Calculated properties

Calculations on Sc4InN5 (space group R-3m) (-3% biaxial strain in the (0001) plane) with PBEsol (remark: doubtful) yield an energy relative to the unstrained cell of 33.14 meV/atom.

Calculations on GeBr₄ (space group P2₁/c, no. 14) (at a pressure of 2 GPa) with r2SCAN+D3(BJ) yield a longest distance from Br to its first shell of neighbours of 2.274 Å and a change in volume of -14.43 %.

With PBEsol, we obtain for Ge₅SeTe₄ (space group R3m, no. 160) a calculated smallest direct gap of 0.882 eV.

Calculations on SiGe (space group P3m1, no. 156) (at a pressure of 1 GPa) with Tersoff (force field) (remark: without LO-TO splitting) yield a highest zone-center phonon of 515 cm-1. Experiment gives Si0.5Ge0.5 (diamond-type random alloy, Fd-3m) a highest zone-centre phonon of 490 cm⁻¹ (film, 300 K, Raman scattering).

Calculations on Si₂GeSn (space group P3m1, no. 156) (biaxially strained by -1% in the (0001) plane) with PBE (remark: without LO-TO splitting) yield a highest zone-center phonon of 373 cm-1.

With PET-OMat-S (machine-learned potential), we obtain for Cr₄VN₅ (space group R3̄m, no. 166) a lowest optical phonon at the zone centre (negative if imaginary) of 93.25 cm⁻¹.

With RPBE, we obtain for cubic perovskite PbSnO₃ (remark: doubtful) a hole mass (harmonic mean over directions) of 1.671 m_e.

Calculations on In₃GaPAs₃ (space group Pm, no. 6) (biaxially strained by +2.4% in the (100) plane) with r2SCAN yield an energy relative to the unstrained cell of 8.121 meV/atom and a mean in-plane stress, positive in tension of 2.051 GPa.

Calculations on Mg₄SnSiO₈ (space group C2/m, no. 12) with MACE-MPA-0 (machine-learned potential) yield a bulk modulus of 143 GPa.

With LDA, we obtain for Cd4ZnS3Te2 (space group I4mm) a density of 6.607 g/cm³, a mean distance to the nearest neighbour of 2.575 Å, a lattice constant a of 3.963 Å, a lattice constant c of 27.73 Å and a mean distance from the Zn site to its 5 nearest neighbours of 2.700 Å.

Calculations on 8H-ZnS (biaxially strained by +1.6% in the (0001) plane) with PBE yield a hole mass (harmonic mean over directions) of 0.373 m_e, an energy relative to the unstrained cell of 4.052 meV/atom and a mean in-plane stress, positive in tension of 2.181 GPa. In the lab, unstrained ZnS (phase not stated) shows a hole mass of 0.58 m_e.

Calculations on LiAu₂ (space group P3̄m1, no. 164) with SevenNet-l3i5 (machine-learned potential) (remark: without LO-TO splitting) yield a highest zone-center phonon of 422 cm-1.